Simulation summary

Calculations on a (11$\bar{2}$0) slab of rhombohedral GaAlBi$_2$ in #160 (4.5 Å film) with HISS yield an electron affinity χ of 3.6 eV. With MACE-MPA-0 (machine-learned potential), we obtain for $\mathrm{Br_{S}}$ (site 2 of 3) in orthorhombic Li$_3$PS$_4$ in #31 (1 in 16) a substitution energy of 0.2 eV. Calculations on a neutral O vacancy in Ba2YAuO6 in Fm-3m (40-atom cell, from the pure elements) with r2SCAN yield an E$_f$ of 1.7 eV. Calculations on rhombohedral Cd$_2$Zn$_5$Te$_7$ in #160 with HISS yield a computed largest E$_g$ near the Fermi energy of 2.143 eV and a computed energy of the lowest unoccupied state relative to the highest occupied state of 2.143 eV. Calculations on $\mathrm{Ga_{Al}}$ in tetragonal MnIr$_3$Al$_2$ in #123 (1 in 8) with PBEsol yield a unit-cell edge length a of 2.959 angstrom, a c-axis lattice parameter of 9.207 angstrom, a doped-site bond distance d$_{avg}$, averaged over the 8 nearest neighbours of 2.579 angstrom and a ΔV/V (per-atom volumes) of 0.235 %. Calculations on a (11$\bar{2}$0) slab of trigonal RbLiSnCl$_6$ in #149 (9.7 Å film) with PBEsol yield an electron affinity χ of 5.3 eV. Calculations on neutral $\mathrm{Ga_{P}}$ (site 2 of 3) in monoclinic In$_5$GaP$_3$As$_3$ in #6 (24-atom cell, from the pure elements) with PET-OMAD-S (machine-learned potential) yield an E$_f$ of 1.9 eV. With HSE06, we obtain for the (100) surface of Ta5Co in C2/m (4.8 Å film) a computed band-gap energy of 0.0 eV. With MS2, we obtain for monoclinic Cd$_4$Sn$_2$Se$_3$S$_5$ in #6 (remark: doubtful: it includes the strain energy of another functional's geometry) a heat of formation of -0.5 eV/atom. With HSE06, we obtain for a (110) slab of monoclinic Mg$_2$Cr$_2$O$_7$ in #12 (4.9 Å film) a total magnetic moment per atom of 0.2 μB per atom. With PBEsol, we obtain for a (11$\bar{2}$0) slab of rhombohedral Rh$_2$Co$_5$ in #166 (5.1 Å film) a total magnetic moment per atom of 1.6 μB per atom. Calculations on a neutral Ga-on-Zn antisite (site 1 of 3) in Ba2Zn4Ga3Ge in C222 (30-atom cell, from the pure elements) with PET-MAD-S 1.6 (machine-learned potential) yield an E$_f$ of -0.4 eV. Calculations on Ga substituting for Zn (next to 12 Zn) in VZn7 in Fm-3m (1 in 28) with LDA (remark: doubtful) yield a net spin magnetization integrated over the cell of 0.000 μB. With r2SCAN, we obtain for rhombohedral Sn$_2$AsTe in #166 a DOS within ~0.2 eV of E$_F$ of 0.541 states/eV per atom and an average electron speed at the Fermi level of 7.163 10⁵ m/s. Calculations on P substituting for O (site 2 of 4) in SrAl2O4 in P63 (1 in 24) with HSE06 yield a computed energy of the lowest unoccupied state relative to the highest occupied state of 2.229 eV, a net spin magnetization integrated over the cell of 1 μB and a highest spin magnetic moment among all atomic sites of 0.422 μB. Calculations on cubic RuAl$_{12}$ in #204 with PBEsol yield a heat of formation of -0.2 eV/atom. With r2SCAN, we obtain for $\mathrm{Cu_{Pd}}$ in tetragonal YPdZnGe$_2$ in #119 (1 in 5) a DOS within ~0.4 eV of E$_F$ of 0.202 states/eV per atom. With HSEsol, we obtain for BeZn2Hg2Te5 in P1 (remark: doubtful: it includes the strain energy of another functional's geometry) a BeZn$_4$Te$_5$–BeHg$_4$Te$_5$ mixing energy (I$\bar{4}$ endmembers as reference) of 2.701 meV atom⁻¹. With HSE06, we obtain for bismuth substituting for germanium in Li2ZnGeS4 in Pc, #7 (1 out of 4) a computed largest E$_g$ near the Fermi energy of 1.760 eV, a computed energy of the lowest unoccupied state relative to the highest occupied state of 0.917 eV, a net spin magnetization integrated over the cell of 1 μB and a highest spin magnetic moment among all atomic sites of 0.180 μB. Experimentally, undoped Li2ZnGeS4 (β, monoclinic, Pc) has a band gap of 3.49 eV. Calculations on CdHg4S2Te3 in Cm with MS-PBEl yield a computed band-gap energy of 0.0 eV. Calculations on $\mathrm{N_{O}}$ (3-fold site) in M-type GdTaO$_4$ in #15 (1 in 16) with HSE06 (remark: doubtful) yield a computed largest E$_g$ near the Fermi energy of 2.359 eV. With r²SCAN+D3(BJ)-ATM, we obtain for $\mathrm{P_{S}}$ in orthorhombic Cs$_2$PdS$_2$ in #71 (1 in 14) a substitution energy of 1.8 eV. Calculations on neutral $\mathrm{Sb_{i}}$ in triclinic In$_7$As$_2$Sb$_5$ in #1 (42-atom cell) with HSE06 (remark: doubtful) yield a net spin magnetization integrated over the cell of 1 μB. With r2SCAN, we obtain for a (11-20) film of SrAlSiH (about 8 Å thick, with Cl for the outermost H) an IP of 4.5 eV. With HSE06, we obtain for $\mathrm{Rh_{Ta}}$ in M'-YTaO$_4$ in #13 (1 in 4) (remark: doubtful) a computed largest E$_g$ near the Fermi energy of 1.719 eV. Measurements on YTaO4 (P2/c) find an optical gap of 5.1 eV (at an unstated temperature, from absorption and luminescence, on a powder). Calculations on a neutral Al vacancy (site 1 of 3) in InAl3PAs3 in P3m1 (32-atom cell, from the pure elements) with SCAN+rVV10 (remark: doubtful: it includes the strain energy of another functional's geometry) yield an E$_f$ of 4.5 eV. Calculations on $\mathrm{S_{O}}$ (next to 4 Ba and 2 Sr) in orthorhombic Ba$_3$SrO$_4$ in #65 (6.25% S) with HSE06 yield a unit-cell edge length a of 7.784 angstrom, a b-axis lattice constant of 11.04 angstrom, a c-axis lattice parameter of 3.881 angstrom, a doped-site bond distance d$_{avg}$, averaged over the 6 nearest neighbours of 2.947 angstrom and a ΔV/V (per-atom volumes) of 3.349 %. Calculations on $\mathrm{Cl_{S}}$ in monoclinic Cu$_2$GaAlS$_2$Se$_2$ in #5 (12.5% Cl) with vdW-DF yield a net spin magnetization integrated over the cell of 0.969 μB and a highest spin magnetic moment among all atomic sites of 0.397 μB. Calculations on a slab cut parallel to the (111) plane of VRu$_3$ (about 9 Å thick) with LDA yield a WF of 5.1 eV. Calculations on a (100) slab of tetragonal CdHg$_2$Zn$_2$Te$_5$ in #119 (6.7 Å film) with vdW-DF3-opt2 yield an IP of 5.2 eV. Calculations on neutral $\mathrm{Si_{C}}$ in hexagonal Nb$_4$C$_2$SiSn in #187 (32-atom cell) with MS-B86bl yield a DOS within ~0.4 eV of E$_F$ of 0.455 states/eV per atom. Calculations on monoclinic LiAgCu$_{16}$ in #12 with HSE06 yield a computed band-gap energy of 0.0 eV.